Calculated properties

## orthorhombic Ga2AlAs3 (gallium aluminum arsenide) (Imm2), (001) in-plane biaxial strain of +1.6%
PBE+D3(BJ) results
mean atomic volume: 23.5 Å^3/atom

## monoclinic Ba2Bi2O5 (barium bismuth oxide) (P2_1/c), (001) in-plane biaxial strain of -1.2%
PBE results
ΔE vs. the undeformed cell: 2.027 meV atom⁻¹
half-trace of the in-plane stress tensor (compression negative): -1.204 GPa

## hexagonal Sn (P6_3/mmc)
LDA results
mean atomic volume: 32.9 Å^3/atom
experimental value: Sn (I41/amd): volume 27.06 Å³/atom (298 K, diffraction)

## hexagonal MoPdGe (molybdenum palladium germanide) (P-62m)
PBEsol results
remark: doubtful: it includes the strain energy of another functional's geometry
E_f: -0.11 eV/atom